Computed values

L12 Cu3Au in Pm-3m
functional: GGA-PBEsol
stiffness matrix element C44: 80.13 GPa
transverse sound velocity vt of the polycrystalline aggregate: 2.116 km s⁻¹
elastic Debye temperature θD: 302.8 K
observed: C44 = 68 GPa (L1_2, single crystal, 298 K), Debye temperature = 285 K (ordered L1_2, calorimetric)

Sr2FeBiO6 in P4/mmm
functional: SevenNet-l3i5 (machine-learned potential)
stiffness matrix element C44: 58.76 GPa
ν_VRH: 0.260
speed of sound (longitudinal, polycrystalline): 5.852 km s⁻¹
transverse sound velocity vt of the polycrystalline aggregate: 3.334 km s⁻¹
elastic Debye temperature θD: 457.2 K

ZnGa2Se4 (zinc gallium selenide) in I-4, same cell size and shape as ZnIn2Se4
functional: PET-OMAD-S (machine-learned potential)
stiffness matrix element C44: 25.72 GPa
ν_VRH: 0.157
speed of sound (longitudinal, polycrystalline): 3.320 km s⁻¹
transverse sound velocity vt of the polycrystalline aggregate: 2.117 km s⁻¹
elastic Debye temperature θD: 232.5 K

3C-silicon carbide in F-43m
functional: optB88-vdW
stiffness matrix element C44: 248.1 GPa
ν_VRH: 0.145
theoretical Vickers hardness (Hv, empirical model): 29.54 GPa
speed of sound (longitudinal, polycrystalline): 12.18 km s⁻¹
transverse sound velocity vt of the polycrystalline aggregate: 7.845 km s⁻¹
elastic Debye temperature θD: 1172 K
observed: C44 = 250 GPa (3C), Poisson's ratio = 0.2 (chemical vapour deposited), Vickers hardness = 34 GPa, longitudinal speed of sound = 11.2 km/s (cubic), Debye temperature = 1200 K (3C); SiC (P63mc): transverse speed of sound = 7.64 km/s (ceramic, pressureless sintered Enhanced Hexoloy, residual porosity, density 3.156 g/cm3, ultrasonic)